| compound | space group | case | theory | remark | result | measured |
|---|---|---|---|---|---|---|
| Sr2HfPbO6 | Fm-3m | - | GGA-PBE | doubtful | direction-averaged hole mass m_h (harmonic mean) 1.286 m_0 | - |
| PbS2 | I4/mcm | -0.5% biaxial strain in the (100) plane | SevenNet-l3i5 (machine-learned potential) | - | volume 24.2 Å³/atom | - |
| BiNiTiO5 | P-1 | - | PBE+U | - | enthalpy of formation -2.06 eV/atom | - |
| MgSc2SiO6 | P-6m2 | pressure: 3 GPa | PET-MAD-S 1.6 (machine-learned potential) | - | volume 10.5 Å³/atom | - |
| SnWS4 | P2/m | - | LDA | - | density of states N(E) averaged over approximately E_F ± 0.2 eV 0.258 states/eV per atom | - |
| CoAgAl2 | P4/mmm | +2% [001] uniaxial strain | r²SCAN | - | density of states N(E) averaged over approximately E_F ± 0.2 eV 0.231 states/eV per atom; Fermi velocity averaged over the Fermi surface 8.502 10⁵ m/s; spin polarisation near the Fermi level 21.92 %; maximum local spin moment 0.738 μ_B | - |
| BaSn3O4 | Cm | - | LDA | doubtful | direction-averaged hole mass m_h (harmonic mean) 1.261 m_0 | - |
| NaGaSi2O6 clinopyroxene | - | +0.75% [010] uniaxial strain | PET-OMat-S+D3(BJ) (machine-learned potential) | - | volume 10.7 Å³/atom | unstrained NaGaSi2O6 (C2/c): volume = 10.42 Å³/atom (235 K, diffraction) |